formula & space group & system & lab value & theory & remark & result \\
\hline
Zn5Se2Te3 & I-4m2 & - & - & PET-OMAD-S (machine-learned potential) & - & volume 25.7 Å³ per atom \\
MgZn2O3 & C2 & - & MgZn2O3 (alloy, P63mc): band gap 3.99 eV (film, optical transmission) & WC & - & computed smallest direct gap 1.375 eV \\
InGaSTe & #69 & at 2 GPa & - & r2SCAN & doubtful: the k-mesh, or the interpolation on it, may be too coarse & volume 26.0 Å³ per atom \\
palladium nickel antimonide (Pd$_{3}$NiSb$_{12}$) & #148 & - & - & PBE & - & largest spin moment on one atom 0.000 μB \\
GeTiO$_{4}$ & #65 & - & - & rigid-ion Morse (force field) & - & volume 9.9 Å³ per atom \\
lead bismuth niobium oxide (Pb$_{2}$BiNbO$_{6}$) & #123 & on the lattice of Ba2BiNbO6 & - & PBEsol & - & density of states within about 0.2 eV of the Fermi level 0.189 states/eV per atom \\
AuPd$_{4}$ intermetallic & #166 & - & - & PET-OMAD-S (machine-learned potential) & - & energy of formation -0.01 eV per atom \\
yttrium scandium indium nitride (Y$_{2}$ScInN$_{4}$) & #47 & +6.75% shear strain between [100] and [010] & - & TPSS & - & hole mass (harmonic mean over directions) 0.325 m_e; energy relative to the unstrained cell 24.04 meV/atom; shear stress 8.409 GPa \\
Nb4CN3 & R-3m & - & - & PBE & - & density of states within about 0.2 eV of the Fermi level 0.426 states/eV per atom \\
TeMoO$_{6}$ & #87 & - & - & r2SCAN & - & highest zone-centre vibration of the computed cell 984.9 cm⁻¹ \\
RbSnBr$_{3}$ (rubidium tin bromide) & #221 & -1% biaxial strain in the (111) plane & - & GW (G0W0 from PBE) & - & computed smallest direct gap 1.192 eV \\
hafnium vanadium titanium silicide (HfV$_{2}$TiSi$_{8}$) & #8 & +0.5% biaxial strain in the (001) plane & - & r2SCAN & - & density of states within about 0.4 eV of the Fermi level 0.422 states/eV per atom; energy relative to the unstrained cell 0.522 meV/atom; mean in-plane stress, positive in tension 1.165 GPa \\
magnesium cadmium manganese telluride (MgCd$_{2}$Mn$_{3}$Te$_{6}$) & #123 & at 2 GPa & - & PBEsol & - & volume 23.9 Å³ per atom \\
ordered Hf$_{0.75}$Ti$_{0.25}$O$_{2}$ & #123 & - & - & PBE & doubtful & mean electron mass 2.11 electron masses \\
RuMnO4 & Cmmm & - & - & PBE & doubtful & lattice constant a 6.342 Å; lattice constant b 6.412 Å; lattice constant c 2.982 Å; density 6.026 g/cm³; mean distance to the nearest neighbour 1.921 Å \\
LiInO$_{2}$ (lithium indium oxide) & #141 & +2.4% biaxial strain in the (001) plane, other dimensions held & LiInO2 (I41/amd): optical gap 4.0 eV (from a Tauc plot, at an unstated temperature, by diffuse reflectance, on a powder) & WC & - & computed band gap 1.62 eV \\
α-iron & - & - & saturation moment per atom 2.221 μB & r2SCAN & - & net moment 2.65 μB per atom \\
Ga$_{2}$Al$_{2}$SbPAs$_{2}$ & #39 & - & - & HSE06 & - & computed band gap 1.47 eV \\
Ti$_{2}$VC$_{2}$Si & #186 & - & - & PW91 & doubtful: it includes the strain energy of another functional's geometry & energy of formation -0.82 eV per atom \\
yttrium indium aluminum nitride (YInAlN$_{3}$) & #4 & +1.2% shear strain between [100] and [010] & - & PBEsol & - & computed smallest direct gap 2.189 eV \\
spinel cadmium aluminate & - & - & - & LDA & - & computed smallest direct gap 2.845 eV \\
CoGe (cobalt monogermanide) & #194 & - & - & LDA & - & volume 12.8 Å³ per atom \\
CoPtCu intermetallic & #156 & +3% biaxial strain in the (0001) plane & - & EAM (force field) & - & energy relative to the unstrained cell 19.90 meV/atom; mean in-plane stress, positive in tension 8.176 GPa \\
BiSbSeTe$_{2}$ & #11 & - & - & MACE-MPA-0+D3(BJ) (machine-learned potential) & - & energy of formation -0.27 eV per atom \\
wurtzite zinc telluride & - & - & - & PBEsol & - & lowest optical phonon at the zone centre (negative if imaginary) 44.40 cm⁻¹ \\
HfTiO4 & I-4m2 & +1.2% biaxial strain in the (001) plane & HfTiO4 (orthorhombic, Pbcn): optical gap 3.42 eV (nanostructure, nanocrystalline sputtered film, allowed indirect transition, optical transmission) & GW (G0W0 from PBE) & - & computed band gap 3.84 eV \\
ordered AlP$_{0.5}$As$_{0.5}$ & #156 & +1.5% biaxial strain in the (0001) plane & - & r2SCAN & - & lowest optical phonon at the zone centre (negative if imaginary) 53.35 cm⁻¹; mean electronic relative permittivity 7.825; long-wavelength refractive index (mean over directions) 2.797; birefringence (extraordinary less ordinary index) -0.028 \\
HgZnSiSe$_{2}$S$_{2}$ & #81 & - & - & optB86b-vdW & - & hole mass (harmonic mean over directions) 0.583 m_e \\
Nb3AsP2 & Cc & - & - & LAK & - & computed band gap 0.00 eV \\
lead bismuth telluride (PbBi$_{2}$Te$_{4}$) & - & 2D sheet & - & HSE06 & - & computed smallest direct gap 1.652 eV \\
CsCl-type ZrRu & - & - & volume 17.16 Å³/atom (diffraction) & LDA & - & volume 16.4 Å³ per atom \\
W$_{3}$MoS$_{7}$Te & - & 2D sheet & - & revTPSS & doubtful & electron affinity 3.73 eV \\